Calculated properties

| Crystal | Space group | Case | Method | Remark | Cell volume per atom [Å^3/atom] | measured |
|---|---|---|---|---|---|---|
| InB₃N₂As₂ | #25 | - | DFT-LDA | doubtful: it relaxed to a cell whose proportions differ from the given one's by over 8% | 14.4 | - |
| V4Pd4AgAu3 | C2 | - | PET-OMat-S (machine-learned potential) | - | 15.2 | - |
| Ba₂TaNbO₆ | #123 | - | SevenNet-l3i5 (machine-learned potential) | - | 14.2 | - |
| LaB4C4 | P-6m2 | - | MS1 | - | 13.0 | - |
| ZnAl2O4 spinel | Fd-3m | - | GGA-PBEsol | - | 9.5 | volume = 9.46 Å³/atom (diffraction) |
| In₃Ga₃S₂Te₄ | #8 | - | r2SCAN+D3(BJ) | - | 30.8 | - |
| CrZn | #123 | - | GGA-PBEsol | not the ground state; doubtful | 12.1 | - |
| Hg₂Al₃ | #164 | - | PET-OMAD-S (machine-learned potential) | - | 20.5 | - |
| Hf₁₁Ru | #71 | - | r²SCAN | - | 21.3 | - |
| Au₃Ge | #194 | - | r²SCAN | - | 17.9 | - |
| PbZn₄S₄Te | #44 | - | PET-OMat-S (machine-learned potential) | - | 24.4 | - |
| C₄H₆N₄O₄ | #148 | - | MACE-MPA-0+D3(BJ) (machine-learned potential) | doubtful: it relaxed to a cell whose proportions differ from the given one's by over 8% | 10.0 | volume = 9.41 Å³/atom (293 K, diffraction) |
| Ag₁₃In₃ | #38 | +2% [100] uniaxial strain | r²SCAN | - | 18.2 | - |
| Sc₄Ni₆SnGe₃ | #6 | under 1.5 GPa pressure | GGA-PBEsol | - | 14.8 | - |
| LuVO3 | Pnma | - | GGA-PBEsol | - | 10.7 | - |
| PbCd₃SeTe₃ | #25 | - | GGA-PBEsol | - | 35.4 | - |
| GeSn₄S₂Te₃ | #139 | - | HSEsol | - | 27.1 | - |
| L10 TiIr | - | +1.6% [110] uniaxial strain | HSEsol | - | 14.5 | unstrained TiIr (P4/mmm): volume = 15.21 Å³/atom (diffraction) |
| K3Ag2AuAs2 | C2/m | +2.4% biaxial strain in the (001) plane | PET-OMat-S (machine-learned potential) | - | 29.8 | - |
| Co₅Pd₃ | #25 | - | EAM (force field) | - | 12.7 | - |
| La2NiCuSi4 | Amm2 | - | MACE-MPA-0 (machine-learned potential) | - | 18.5 | - |
| Na2TeF6 | P312 | - | GGA-PBEsol | - | 15.4 | - |
| TiCoCu | #107 | (001) plane strained biaxially by +0.8% | GGA-PBEsol | - | 12.4 | - |
| Ag7Zn3 | C2/m | -3% biaxial strain in the (001) plane | GGA-PBEsol | - | 15.6 | - |
| MnGe₂SeTe₂ | #139 | - | GGA-PBEsol | not the ground state | 23.6 | - |
| KLiNb₂O₆ | #38 | - | MS0 | - | 12.8 | - |
| Ag₃AuHg₂O₈ | #2 | - | SevenNet-0 (machine-learned potential) | - | 13.8 | - |
| SiCl₃ | #148 | (0001) plane strained biaxially by -1.6% | optB88-vdW | - | 26.6 | - |
| Al₅N₂P₂Sb | #160 | - | SevenNet-0 (machine-learned potential) | - | 17.4 | - |
| Pt₂ZnGa₂ | #164 | - | GGA-PBEsol | - | 16.0 | - |
| HfSn3O8 | Cmmm | -2.25% biaxial strain in the (100) plane | GGA-PBEsol | - | 11.8 | - |
| Hf₂CBi | #194 | - | r²SCAN | - | 18.1 | - |